When trigonal MgZn₂Te₃ [P3m1] is calculated with GGA-PBEsol (remark: doubtful: it includes the strain energy of another functional's geometry), the formation energy is -0.51 eV per atom.
When a two-dimensional (2D) nanosheet of hexagonal In₂SeS [P6₃mc] (1L) is calculated with PBE+D3(BJ), the formation energy is -0.48 eV per atom.
In experiments on NbCl4 (C2/m), the formation enthalpy is -694.5 kJ/mol, or -1.44 eV/atom (298 K). We ran PET-MAD-S 1.6+D3(BJ) (machine-learned potential) on monoclinic NbCl₄ [C2/m] and found that its formation energy is -1.60 eV per atom.
When Ta2AsP [Imm2] is calculated with GGA-PBE, the formation energy is -0.73 eV per atom.
When a two-dimensional (2D) nanosheet of rhombohedral Zn₂NCl [R3m] (1L) is calculated with optB88-vdW (remark: doubtful: it includes the strain energy of another functional's geometry), the formation energy is -0.41 eV per atom.
We ran SevenNet-0 (machine-learned potential) on monoclinic MgZn₃Cd₂O₆ [Cm] and found that its formation energy is -1.51 eV per atom.
When NbSiC2 [P3m1] is calculated with MACE-MPA-0 (machine-learned potential), the formation energy is -0.03 eV per atom.
When YOs2 (P63/mmc) is measured, the formation enthalpy is -74.4 kJ/mol, or -0.257 eV/atom (powder, direct synthesis calorimetry at 1473 K). We ran r²SCAN on hexagonal Laves phase YOs₂ and found that its formation energy is -0.37 eV per atom.